Calculations on ZrVAs [I4/mmm] with DFT-r2SCAN yield a theoretical density of 7.221 g cm⁻³, an avg. NN distance rNN of 2.643 Å, a lattice parameter a of 3.761 Å, a unit-cell parameter c of 14.11 Å and an average nearest-neighbor distance at the 9-coordinate As site of 2.685 Å.
With DFT-r2SCAN, we obtain for the zinc iron nitride ZnFe₇N₂ [I4/mmm, no. 139] (remark: doubtful: two programs disagree under PBEsol) a theoretical density of 7.224 g cm⁻³, a lattice parameter a of 5.296 Å and an average nearest-neighbor distance at the 2-coordinate Zn site of 2.107 Å.
With DFT-HSE06, we obtain for the cesium sodium zinc phosphide CsNaZn₂P₂ [P4mm, no. 99] a theoretical density of 3.899 g cm⁻³, an avg. NN distance rNN of 2.741 Å, a lattice parameter a of 4.129 Å, a unit-cell parameter c of 8.708 Å and an average nearest-neighbor distance at the 9-coordinate Cs site of 3.694 Å.
Calculations on Ti4CN3 [Pmmm] with DFT-r2SCAN yield a theoretical density of 5.292 g cm⁻³, an avg. NN distance rNN of 2.118 Å, a lattice parameter a of 3.007 Å, a b-axis length of 4.253 Å, a unit-cell parameter c of 6.025 Å and an average nearest-neighbor distance at the 6-coordinate Ti site of 2.128 Å.
Calculations on intermetallic WTi₅ [C2/m, no. 12] with DFT-r2SCAN yield a theoretical density of 6.935 g cm⁻³, an avg. NN distance rNN of 2.655 Å, a lattice parameter a of 9.721 Å, a b-axis length of 4.530 Å, a unit-cell parameter c of 5.605 Å and a cell angle beta (conventional cell) of 124.8 °.
Calculations on Hg₄SSe₂Te [P3m1, no. 156] with DFT-r2SCAN yield a theoretical density of 7.722 g cm⁻³, an avg. NN distance rNN of 2.659 Å, a lattice parameter a of 4.393 Å, a unit-cell parameter c of 14.41 Å and an average nearest-neighbor distance at the 4-coordinate Hg site of 2.697 Å.
Calculations on the titanium tin oxide TiSn₃O₈ [Immm, no. 71] with DFT-HSE06 yield a theoretical density of 6.349 g cm⁻³, an avg. NN distance rNN of 1.996 Å, a lattice parameter a of 6.268 Å, a b-axis length of 6.656 Å, a unit-cell parameter c of 6.670 Å and a Sn–neighbour distance averaged over the 6 closest atoms of 2.055 Å.
With DFT-r2SCAN, we obtain for the magnesium cadmium selenide MgCd₃Se₄ [Cm, no. 8] a theoretical density of 4.981 g cm⁻³, an avg. NN distance rNN of 2.617 Å, a lattice parameter a of 15.90 Å, a b-axis length of 4.314 Å, a unit-cell parameter c of 7.457 Å and a cell angle beta (conventional cell) of 118.0 °.
With DFT-r2SCAN, we obtain for the indium gallium aluminum phosphide InGa₃Al₃P₇ [R3m, no. 160] a theoretical density of 3.488 g cm⁻³, an avg. NN distance rNN of 2.375 Å, a lattice parameter a of 3.907 Å, a unit-cell parameter c of 67.16 Å and an average nearest-neighbor distance at the 4-coordinate P site of 2.396 Å.
With r2SCAN+D3(BJ), we obtain for the indium gallium bismuth sulfide InGaBi₂S₂ [Cm, no. 8] a theoretical density of 6.455 g cm⁻³, an avg. NN distance rNN of 2.541 Å, an In–neighbour distance averaged over the 4 closest atoms of 2.638 Å and a Ga–neighbour distance averaged over the 4 closest atoms of 2.475 Å.
With DFT-r2SCAN, we obtain for intermetallic AgRuGa [Pmmm, no. 47] a theoretical density of 8.510 g cm⁻³, an avg. NN distance rNN of 2.571 Å, a lattice parameter a of 2.797 Å, a b-axis length of 4.092 Å, a unit-cell parameter c of 4.751 Å and an average nearest-neighbor distance at the 10-coordinate Ag site of 2.916 Å.
With DFT-r2SCAN, we obtain for intermetallic AlHf₂Ti [P4/mmm, no. 123] a theoretical density of 9.269 g cm⁻³, an avg. NN distance rNN of 2.989 Å, a lattice parameter a of 3.038 Å, a unit-cell parameter c of 8.380 Å and an average nearest-neighbor distance at the 12-coordinate Al site of 2.997 Å.
Calculations on the barium strontium rhenium oxide Ba₂SrRe₂O₈ [R3̄m, no. 166] with DFT-r2SCAN (remark: not the ground state) yield a theoretical density of 6.614 g cm⁻³, an avg. NN distance rNN of 2.001 Å, a lattice parameter a of 5.959 Å, a unit-cell parameter c of 21.13 Å and a Re–neighbour distance averaged over the 4 closest atoms of 1.841 Å.
With DFT-r2SCAN, we obtain for intermetallic HfPtPdZn [I4̄m2, no. 119] a theoretical density of 14.28 g cm⁻³, an avg. NN distance rNN of 2.793 Å, a lattice parameter a of 4.073 Å, a unit-cell parameter c of 7.643 Å and an average nearest-neighbor distance at the 12-coordinate Zn site of 2.822 Å.
With DFT-r2SCAN, we obtain for Ga7NSb6 [R3m] a theoretical density of 5.535 g cm⁻³, an avg. NN distance rNN of 2.503 Å, a lattice parameter a of 4.218 Å, a unit-cell parameter c of 72.00 Å and an average nearest-neighbor distance at the 4-coordinate Sb site of 2.625 Å.
With DFT-PBEsol, we obtain for the cesium erbium telluride CsErTe₂ [R3̄m, no. 166] (remark: not the ground state) a theoretical density of 6.106 g cm⁻³, an avg. NN distance rNN of 3.239 Å, a lattice parameter a of 4.449 Å, a unit-cell parameter c of 26.43 Å and an average nearest-neighbor distance at the 6-coordinate Cs site of 3.741 Å.
Measurements on Ag4SrSb2 (R-3m) find a = 4.74, c = 25.029 Å (trigonal CaCu4P2-type, hexagonal setting, X-ray diffraction). With DFT-r2SCAN, we obtain for the silver strontium antimonide Ag₄SrSb₂ [R3̄m, no. 166] a theoretical density of 7.675 g cm⁻³, an avg. NN distance rNN of 2.898 Å, a lattice parameter a of 4.750 Å, a unit-cell parameter c of 25.34 Å and an average nearest-neighbor distance at the 4-coordinate Sb site of 2.814 Å.
Calculations on Ga₅P₃AsSb [R3m, no. 160] with DFT-r2SCAN yield a theoretical density of 4.740 g cm⁻³, an avg. NN distance rNN of 2.401 Å, a lattice parameter a of 3.981 Å, a unit-cell parameter c of 48.86 Å and an average nearest-neighbor distance at the 4-coordinate Ga site of 2.442 Å.
Calculations on the rubidium lanthanum bismuth telluride Rb₂LaBiTe₄ [P2/m, no. 10] with DFT-r2SCAN yield a theoretical density of 5.290 g cm⁻³, an avg. NN distance rNN of 3.322 Å, a lattice parameter a of 8.111 Å, a b-axis length of 4.679 Å, a unit-cell parameter c of 8.934 Å and a cell angle beta (conventional cell) of 107.6 °.
With DFT-r2SCAN, we obtain for hafnium zirconate [Cmmm, no. 65] a theoretical density of 7.307 g cm⁻³, an avg. NN distance rNN of 2.085 Å, a lattice parameter a of 6.842 Å, a b-axis length of 6.858 Å, a unit-cell parameter c of 3.233 Å and a min. NN distance for Zr of 2.102 Å.
Calculations on KRbZnSe2 [Ima2] with DFT-HSE06 yield a theoretical density of 3.674 g cm⁻³, an avg. NN distance rNN of 2.873 Å, a lattice parameter a of 6.553 Å, a b-axis length of 13.48 Å, a unit-cell parameter c of 7.120 Å and a K–neighbour distance averaged over the 8 closest atoms of 3.470 Å.
Calculations on the lanthanum zinc arsenide LaZnAs [P6₃/mmc, no. 194] with DFT-r2SCAN yield a theoretical density of 6.865 g cm⁻³, an avg. NN distance rNN of 2.715 Å, a lattice parameter a of 4.215 Å, a unit-cell parameter c of 8.779 Å and an average nearest-neighbor distance at the 3-coordinate Zn site of 2.433 Å.
With DFT-r2SCAN, we obtain for the gallium aluminum phosphide Ga₃Al₂P₅ [R3m, no. 160] a theoretical density of 3.405 g cm⁻³, an avg. NN distance rNN of 2.364 Å, a lattice parameter a of 3.864 Å, a unit-cell parameter c of 47.30 Å and an average nearest-neighbor distance at the 4-coordinate P site of 2.366 Å.
Calculations on the zinc tantalum vanadium oxide Zn₆TaV₃O₁₆ [Cm, no. 8] with DFT-HSE06 yield a theoretical density of 5.461 g cm⁻³, an avg. NN distance rNN of 1.804 Å, a lattice parameter a of 11.71 Å, a b-axis length of 6.139 Å, a unit-cell parameter c of 8.310 Å and a cell angle beta (conventional cell) of 90.11 °.
With r2SCAN+D3(BJ), we obtain for WTi2S2Se4 [Cm] a theoretical density of 5.975 g cm⁻³, an avg. NN distance rNN of 2.475 Å, a lattice parameter a of 15.76 Å, a b-axis length of 3.349 Å, a unit-cell parameter c of 7.354 Å and a cell angle beta (conventional cell) of 109.2 °.
As measured, HfAl (Cmcm) has a density of 9.042 g/cm³ (X-ray) and a = 3.253, b = 10.831, c = 4.282 Å (quoted from Edshammar, on the paper's own axes). Calculations on CrB-type HfAl [Cmcm] with DFT-PBEsol yield a theoretical density of 9.225 g cm⁻³, an avg. NN distance rNN of 2.737 Å, a lattice parameter a of 3.211 Å, a b-axis length of 10.79 Å, a unit-cell parameter c of 4.270 Å and an average nearest-neighbor distance at the 9-coordinate Al site of 2.835 Å.
With DFT-r2SCAN, we obtain for intermetallic Sc₂LiGa₃ [P3m1, no. 156] a theoretical density of 4.760 g cm⁻³, an avg. NN distance rNN of 2.638 Å, a lattice parameter a of 4.291 Å, a unit-cell parameter c of 6.696 Å and an average nearest-neighbor distance at the 10-coordinate Li site of 2.803 Å.
Measurements on unstrained CuBC4N4 (P-43m) find a density of 1.849 g/cm³ (from X-ray cell). With DFT-r2SCAN, we obtain for copper(I) tetracyanoborate [P4̄3m, no. 215] (-1.6% equibiaxial strain in (001)) a theoretical density of 1.906 g cm⁻³, an avg. NN distance rNN of 1.272 Å, a minimum first-shell coordination distance d_min of C of 1.152 Å, a longest C–neighbour distance in the first coordination sphere of 1.152 Å and a lattice strain Δd/d0 of the (001) planes of 2.766 %.
Calculations on intermetallic ScRhCoCd [Imm2, no. 44] with DFT-PBEsol yield a theoretical density of 8.715 g cm⁻³, an avg. NN distance rNN of 2.703 Å and a Co–neighbour distance averaged over the 8 closest atoms of 2.703 Å.
Calculations on the titanium zirconium tungsten nitride TiZrWN₃ [P6̄, no. 174] with DFT-r2SCAN yield a theoretical density of 9.489 g cm⁻³, an avg. NN distance rNN of 2.186 Å, a lattice parameter a of 5.107 Å, a unit-cell parameter c of 2.828 Å and an average nearest-neighbor distance at the 6-coordinate Zr site of 2.281 Å.
With DFT-r2SCAN, we obtain for intermetallic Nb₃CuAu₂Zn₆ [Cmmm, no. 65] a theoretical density of 10.22 g cm⁻³, an avg. NN distance rNN of 2.700 Å, a lattice parameter a of 3.997 Å, a b-axis length of 12.13 Å, a unit-cell parameter c of 7.559 Å and a Cu–neighbour distance averaged over the 12 closest atoms of 2.715 Å.
Calculations on Ga3AlAsP3 [Pm] with DFT-r2SCAN yield a theoretical density of 4.008 g cm⁻³, an avg. NN distance rNN of 2.374 Å, a lattice parameter a of 6.749 Å, a b-axis length of 3.897 Å, a unit-cell parameter c of 6.750 Å and a cell angle beta (conventional cell) of 109.5 °.